Formula & Symmetry & Method & Result & experimental value \\
\hline
hexagonal Rb$_2$GeF$_6$ & P6$_3$mc, No. 186 & r²SCAN & band gap pressure coefficient 108 meV/GPa; calculated hydrostatic deformation potential of the gap (dE_g/dlnV) -2.74 eV; calculated change in the smallest direct energy gap per unit volumetric strain -2.74 eV; bulk modulus 25.3 GPa & - \\
CaSr$_2$Te$_3$ & Immm, No. 71 & r2SCAN+rVV10 & band gap pressure coefficient -68.6 meV/GPa; calculated hydrostatic deformation potential of the gap (dE_g/dlnV) 2.61 eV; calculated change in the smallest direct energy gap per unit volumetric strain 1.60 eV; bulk modulus 38.1 GPa & - \\
PtNiLa$_2$O$_6$ & C2/m, No. 12 & r2SCAN+U & band gap pressure coefficient 13.1 meV/GPa; calculated hydrostatic deformation potential of the gap (dE_g/dlnV) -2.20 eV; calculated change in the smallest direct energy gap per unit volumetric strain -3.46 eV; fractional change in magnetic moment per fractional change in volume 0.09; bulk modulus 168 GPa & - \\
C$_{24}$H$_{20}$FeN$_{10}$O$_2$ & P$\bar{1}$, No. 2 & r2SCAN+rVV10 & band gap pressure coefficient -44.1 meV/GPa; calculated hydrostatic deformation potential of the gap (dE_g/dlnV) 0.54 eV; calculated change in the smallest direct energy gap per unit volumetric strain 0.54 eV; fractional change in magnetic moment per fractional change in volume -0.05; bulk modulus 12.3 GPa & - \\
Ca2Sb2O7 & Imma & r²SCAN & band gap pressure coefficient 54.6 meV/GPa; calculated hydrostatic deformation potential of the gap (dE_g/dlnV) -8.48 eV; calculated change in the smallest direct energy gap per unit volumetric strain -8.67 eV; bulk modulus 155 GPa & bulk modulus = 154.6 GPa (295 K, high-pressure X-ray diffraction to 9.23 GPa) \\
MoGdB$_4$ & Pbam, No. 55 & r²SCAN & band gap pressure coefficient -4.9 meV/GPa; calculated hydrostatic deformation potential of the gap (dE_g/dlnV) 1.07 eV; calculated change in the smallest direct energy gap per unit volumetric strain 0.27 eV; fractional change in magnetic moment per fractional change in volume 0.03; bulk modulus 216 GPa & - \\
In$_2$CaP$_2$ & P6$_3$/mmc, No. 194 & r²SCAN & band gap pressure coefficient 47.0 meV/GPa; calculated hydrostatic deformation potential of the gap (dE_g/dlnV) -2.83 eV; calculated change in the smallest direct energy gap per unit volumetric strain -6.11 eV; bulk modulus 60.0 GPa & - \\
SrPdPt2O6 & Cmmm & r²SCAN & band gap pressure coefficient 16.0 meV/GPa; calculated hydrostatic deformation potential of the gap (dE_g/dlnV) -3.09 eV; calculated change in the smallest direct energy gap per unit volumetric strain -2.95 eV; bulk modulus 193 GPa & - \\
VO$_2$ & P1, No. 1 & r2SCAN+U & band gap pressure coefficient -22.5 meV/GPa; calculated hydrostatic deformation potential of the gap (dE_g/dlnV) 3.41 eV; calculated change in the smallest direct energy gap per unit volumetric strain 2.73 eV; fractional change in magnetic moment per fractional change in volume 0.26; bulk modulus 152 GPa & VO2 (monoclinic M1, P21/c): bulk modulus = 213 GPa (300 K, high-pressure powder XRD) \\
MnBiBa$_2$S$_5$ & Cmc2$_1$, No. 36 & r2SCAN+rVV10 & band gap pressure coefficient 2.3 meV/GPa; calculated hydrostatic deformation potential of the gap (dE_g/dlnV) -0.10 eV; calculated change in the smallest direct energy gap per unit volumetric strain -0.16 eV; fractional change in magnetic moment per fractional change in volume 0.05; bulk modulus 43.8 GPa & - \\
Nb$_4$Na$_2$O$_{11}$ & Cc, No. 9 & r²SCAN & band gap pressure coefficient -4.3 meV/GPa; calculated hydrostatic deformation potential of the gap (dE_g/dlnV) 0.54 eV; bulk modulus 125 GPa & - \\
kawazulite (Bi$_2$Te$_2$Se) & - & r2SCAN+rVV10 & band gap pressure coefficient -150 meV/GPa; calculated hydrostatic deformation potential of the gap (dE_g/dlnV) 4.15 eV; calculated change in the smallest direct energy gap per unit volumetric strain 4.15 eV; bulk modulus 27.7 GPa & Bi2Te2Se (alloy, R-3m): bulk modulus = 38.3 GPa (synchrotron powder diffraction) \\
VRuAgO$_6$ & C2/c, No. 15 & r²SCAN & band gap pressure coefficient -15.3 meV/GPa; calculated hydrostatic deformation potential of the gap (dE_g/dlnV) 1.40 eV; calculated change in the smallest direct energy gap per unit volumetric strain 0.08 eV; fractional change in magnetic moment per fractional change in volume 0.46; bulk modulus 91.4 GPa & - \\
GaBiBaO$_4$ & P2$_1$/m, No. 11 & r²SCAN & band gap pressure coefficient -16.7 meV/GPa; calculated hydrostatic deformation potential of the gap (dE_g/dlnV) 0.64 eV; calculated change in the smallest direct energy gap per unit volumetric strain 1.10 eV; bulk modulus 38.3 GPa & - \\
VSF$_3$ & P2$_1$/c, No. 14 & r2SCAN+U & band gap pressure coefficient 39.1 meV/GPa; calculated hydrostatic deformation potential of the gap (dE_g/dlnV) -1.71 eV; calculated change in the smallest direct energy gap per unit volumetric strain -1.98 eV; fractional change in magnetic moment per fractional change in volume 0.02; bulk modulus 43.8 GPa & - \\
EuNaAsS$_4$ & Ama2, No. 40 & r²SCAN & band gap pressure coefficient -17.0 meV/GPa; calculated hydrostatic deformation potential of the gap (dE_g/dlnV) 0.55 eV; calculated change in the smallest direct energy gap per unit volumetric strain 0.53 eV; fractional change in magnetic moment per fractional change in volume 0.04; bulk modulus 32.1 GPa & - \\